DFT results

crystal	symmetry	case	theory	remark	volume [Å³ per atom]	observed
RbLiSO	P3m1	-	revTPSS	-	23	-
Fe3PdN	#221	-	DFT (r2SCAN)	-	11	-
Sc3AlO6	#8	-	rigid-ion Morse (force field)	-	11	-
LiHTa2O6	#146	-	DFT (r2SCAN)	-	10	-
Mo2RhCoAl4	#166	under 12 GPa pressure	SevenNet-0 (machine-learned potential)	-	13	-
ZrVN2	#123	-	DFT (PBEsol)	-	10	-
LaAlY2O6	#156	-	DFT (PBE)	-	13	-
Ga5AlP6	#156	(0001) in-plane biaxial strain of -0.5%	GFN1-xTB (tight binding)	-	22	-
CuPt-ordered In2AsSb	-	(10-10) in-plane biaxial strain of -0.5%	DFT (PBEsol)	-	31	-
SiGe	#44	-	DFT (PBEsol)	-	21	-
Na2LiTlF6	#225	-	DFT (r2SCAN)	-	14	-
ReSTe	F-43m	+0.75% biaxial strain in the (001) plane	DFT (PBE)	-	22	unstrained ReSTe (F-43m): volume = 21.11 Å³/atom (296 K, diffraction)
MnFeNi2	#119	(001) in-plane biaxial strain of +1.2%	MEAM (force field)	not the ground state	12	-
InGaAsSb	Pm	-	PET-OMat-S (machine-learned potential)	-	30	-
VMoN2	#187	-	MACE-MPA-0 (machine-learned potential)	-	9	-
TiRuIr2O8	Cmm2	-0.8% uniaxial strain along [010]	SevenNet-0 (machine-learned potential)	-	11	-